We ran GGA-PBEsol on C2 Ti1 V1 (Pmmm, No. 47) and found that its volume per atom is 10 Å3/atom. We ran PET-OMat-S (machine-learned potential) on Au1 Cu1 In2 Sn4 (P$\bar{3}$m1, No. 164) ((10$\bar{1}$0) in-plane biaxial strain of -1.6%) and found that its volume per atom is 26 Å3/atom. We ran r²SCAN on ordered Sn$_{0.125}$Ge$_{0.125}$Si$_{0.75}$ (P$\bar{4}$2m, No. 111) and found that its calculated E$_g$ (direct) is 0.323 eV. When Bi1 Cu1 I6 K2 (Fm$\bar{3}$m, No. 225) is calculated with GGA-PBEsol, the cell parameter a is 11.63 angstrom, the crystal density is 4.698 g/cc and the mean nearest-neighbour (NN) spacing is 3.065 angstrom. When Sr2TiRuO6 (P4/mmm) (+3.6% biaxial strain in the (100) plane, other dimensions held) is calculated with r²SCAN, the total magnetic moment per atom is 0.2 Bohr magnetons per atom. When Hf1 O6 Ti2 (C222, No. 21) is calculated with r²SCAN (remark: doubtful), the m$_h$* (harmonic average over directions) is 1.797 m_0. We ran GGA-PBEsol on Hf2 Lu1 Na1 O6 (Pmm2, No. 25) (remark: doubtful) and found that its m$_h$* (harmonic average over directions) is 1.633 m_0. When O6 Pb2 Ru1 Zr1 (I4mm, No. 107) is calculated with MACE-MPA-0 (machine-learned potential), the formation enthalpy is -1.8 eV per atom. We ran GGA-PBEsol on Al2 Ga2 O8 Si1 (C2/m, No. 12) (uniaxially strained by +1.6% along [100], zero transverse strain) and found that its m$_h$* (harmonic average over directions) is 3.106 m_0, its strain energy is 1.574 meV per atom and its tension-positive uniaxial stress is 3.637 GPa. When a sheet of O1 Sb2 Te2 (-1.5% in-plane biaxial strain) is calculated with GGA-PBE, the E$_{vac}$ − E$_{CBM}$ is 3.8 eV. When KI (P63/mmc) is calculated with MACE-MPA-0 (machine-learned potential), the volume per atom is 47 Å3/atom. Experiment gives KI (Fm-3m) a volume of 43.78 Å³/atom (diffraction). When Cu1 In1 (P3m1, No. 156) is calculated with r2SCAN+D3(BJ), the near-Fermi-level density of states (DOS, window half-width ≈ 0.2 eV) is 0.367 states/eV per atom and the average Fermi velocity is 9.157 10⁵ m/s. We ran GGA-PBEsol on elpasolite (dipotassium sodium hexafluoroaluminate) ((111) in-plane biaxial strain of -1.5%) and found that its cell parameter a is 8.072 angstrom, its crystal density is 3.060 g/cc, its mean nearest-neighbour (NN) spacing is 2.060 angstrom, its minimum distance from F to its nearest neighbors is 1.815 angstrom, its longest F–neighbour distance in the first coordination sphere is 1.815 angstrom and its out-of-plane strain ε$_⊥$ for the (111) orientation is 1.160 %. Experimentally, unstrained K2NaAlF6 (cubic Fm3m elpasolite, Fm-3m) has a = 8.119 Å (X-ray diffraction). Experimentally, unstrained K2NaAlF6 (elpasolite, Fm-3m) has a density of 3.002 g/cm³ (calculated from X-ray cell). We ran GGA-PBE on C1 N1 Nb2 (P$\bar{3}$m1, No. 164) (P$\bar{3}$m1 configuration, 25% heteroatomic pairs) (remark: doubtful: it includes the strain energy of another functional's geometry) and found that its E$_{rel}$ (reference: P$\bar{3}$m1 ordering, 8% unlike pairs) is -23.16 meV per atom. When a sheet of Se1 Te1 W1 is calculated with GGA-PBEsol (remark: doubtful), the E$_{vac}$ − E$_{CBM}$ is 4.0 eV. We ran HSE on GeO (germanium monoxide) (Cmce, No. 64) and found that its calculated band gap E$_g$ is 2.7 eV. We ran LDA on ordered Mg$_3$P$_{0.5}$As$_{1.5}$ (R$\bar{3}$m, No. 166) (remark: doubtful: it includes the strain energy of another functional's geometry) and found that its formation enthalpy is -0.5 eV per atom. We ran rigid-ion Morse (force field) on ordered Mg$_{0.5}$Zn$_{0.5}$O (P3m1, No. 156) ((0001) in-plane biaxial strain of +2%) and found that its strain energy is 3.591 meV per atom and its average in-plane stress (σ$_{xx}$ + σ$_{yy}$)/2 (tensile > 0) is 2.009 GPa. When Hf1 O9 Pb3 Zr2 (P4/mmm, No. 123) is calculated with RPBE (remark: doubtful: it includes the strain energy of another functional's geometry), the formation enthalpy is -2.3 eV per atom. We ran GGA-PBEsol on ordered Sr$_{0.5}$Ca$_{0.5}$CO$_3$ (Pmc2$_1$, No. 26) and found that its m$_h$* (harmonic average over directions) is 3.857 m_0. When FePt (iron platinum) (Pm$\bar{3}$m, No. 221) is calculated with GGA-PBEsol, the volume per atom is 14 Å3/atom. Experiment gives FePt (P4/mmm) a volume of 13.80 Å³/atom (diffraction). We ran GFN1-xTB (tight binding) on Sn (tin) (Pm$\bar{3}$m, No. 221) (initial space group R$\bar{3}$m) and found that its volume per atom is 24 Å3/atom. Experimentally, Sn (I41/amd) has a volume of 27.06 Å³/atom (298 K, diffraction). When hexagonal lithium phosphide (P6$_3$/mmc, No. 194) is calculated with GGA-PBE, the calculated band gap E$_g$ is 0.7 eV. We ran SevenNet-l3i5 (machine-learned potential) on BiTaO4 (Cmmm) and found that its volume per atom is 15 Å3/atom. Measurements on BiTaO4 (Pnna) find a volume of 13.72 Å³/atom (diffraction). We ran WC on AuCu3-type LuGa$_3$ (uniaxial strain ε = +3% along [111]) and found that its near-Fermi-level density of states (DOS, window half-width ≈ 0.2 eV) is 0.382 states/eV per atom and its average Fermi velocity is 7.782 10⁵ m/s. We ran HSE on C2 Cr1 Mo1 S2 (P2/m, No. 10) and found that its calculated band gap E$_g$ is 0.0 eV. When L12 NiPt3 (Pm-3m) is calculated with PET-OMat-S (machine-learned potential), the speed of sound (longitudinal, polycrystalline) is 4.191 km/s, the S-wave velocity of the polycrystalline material is 2.015 km/s and the Θ$_D$ (elastic) is 276.4 K. When Ge1 O7 Si1 Y2 (Cm, No. 8) is calculated with WC, the m$_h$* (harmonic average over directions) is 2.886 m_0. When ordered In$_{0.75}$Ga$_{0.25}$Te$_{0.25}$Se$_{0.75}$ (Cm, No. 8) (uniaxial strain ε = +1% along [001]) is calculated with PET-MAD-S 1.6+D3(BJ) (machine-learned potential), the volume per atom is 30 Å3/atom. When ordered Sn$_{0.5}$Ge$_{0.25}$Si$_{0.25}$ (Pmm2, No. 25) (uniaxial strain ε = +1% along [001]) is calculated with GGA-PBE, the cell parameter a is 4.272 angstrom, the length of lattice vector b is 4.333 angstrom, the lattice constant c is 6.253 angstrom, the crystal density is 4.851 g/cc, the mean nearest-neighbour (NN) spacing is 2.589 angstrom and the minimum distance from Ge to its nearest neighbors is 2.518 angstrom. We ran GFN1-xTB (tight binding) on B2 N1 P1 (Cm, No. 8) (biaxially strained by +1.5% in the (001) plane, cell otherwise fixed) and found that its calculated band gap E$_g$ is 1.8 eV. We ran EAM (force field) on Al7 Pt1 (Pmmm, No. 47) (remark: without LO-TO splitting) and found that its highest optical phonon frequency at Γ is 299 cm-1.